Simulation summary

We ran r2SCAN with independent particles and G0W0's gap, where absorption reaches 1 per μm on zinc-blende CdS in F-43m and found that its threshold energy hν for an absorption coefficient of 1 per micron is 2.38 eV.
Measurements on Ca3UO6 (P21) find a volume of 14.16 Å³/atom (diffraction). When rhombohedral Ca3UO6 (tricalcium uranate) in R-3 is calculated with r2SCAN+rVV10, the cell volume per atom is 15.1 Å³/atom.
When rhombohedral AlBiO3 in R3c is calculated with r²SCAN, the lattice thermal conductivity along the most conductive direction at 300 K (BTE, r2SCAN) is 4.80 W m⁻¹ K⁻¹.
We ran HSE06 on Al2SbP in I-42d and found that its calculated smallest valence-to-conduction band separation at the same k-point is 1.79 eV.
When rhombohedral ScY3S6 in R3 is calculated with Boltzmann equation in r2SCAN, the r2SCAN BTE coherent share of κ_lat at 300 K is 4.00 %, the κL,max/κL,min at 300 K (r2SCAN, BTE) is 1.21, the lattice contribution to the thermal conductivity along the least conducting axis at 300 K, calculated by solving the BTE with the r²SCAN functional is 4.08 W m⁻¹ K⁻¹, the mean fractional phonon linewidth at T = 300 K from r²SCAN Boltzmann transport calculations is 1.70 % and the directionally averaged lattice contribution to the thermal conductivity at 300 K (DFT, r2SCAN) is 4.37 W m⁻¹ K⁻¹.
We ran r²SCAN on Zn2Sn3O8 in P4332 and found that its volumetric mass density is 6.30 g/cm³, its signed distance to the hull of all other phases (positive above) is 43 meV/atom and its cohesion energy is 4.48 eV atom⁻¹.
We ran GW (G0W0 from r2SCAN) on monoclinic BiTmSr2O6 in P2_1/c (start: r²SCAN) (remark: 4f levels left out) and found that its calculated electronic band gap is 4.61 eV.
We ran r²SCAN on a (001)-oriented surface of orthorhombic GaPd2Mg2 in Immm and found that its work function φ is 3.26 eV.
We ran r2SCAN+U on rhombohedral MgCoTiP3O12 in R3c and found that its volumetric mass density is 3.22 g/cm³ and its signed distance to the hull of all other phases (positive above) is 25 meV/atom.
We ran PBEsol on monoclinic ZnHg2Te3 in Cc (temperature: 300) and found that its relative contribution of four-phonon processes to the scattering of heat-carrying modes at 300 K, from the Boltzmann transport equation with the PBEsol functional is 32.3 % and its phonon mean free path at 50% cumulative lattice thermal conductivity at 300 K (BTE, PBEsol) is 124.4 nm.
We ran r2SCAN+rVV10 on monoclinic Sc2GeO5 in C2/c and found that its cell volume per atom is 12.3 Å³/atom.
When a (10-17)-oriented surface of rhombohedral PbMgC2O6 in R-3 is calculated with r2SCAN+rVV10, the γ_surf is 0.58 J m⁻².
When monoclinic CdMg5O6 in C2/m is calculated with r²SCAN, the magnetic moment per atom is 0.00 μ_B/atom.
When monoclinic Sn2Cu2Sr in C2/m is calculated with r2SCAN+rVV10, from the Fermi surface, the directionally averaged Drude plasma energy is 4.91 eV.
When orthorhombic Sn2MgO5 in Cmcm is calculated with HSE06+D3, the heat of formation is -2.01 eV atom⁻¹.
When CaCu5-type Ni5Th is calculated with r²SCAN, the magnetic moment per atom is 0.23 μ_B/atom.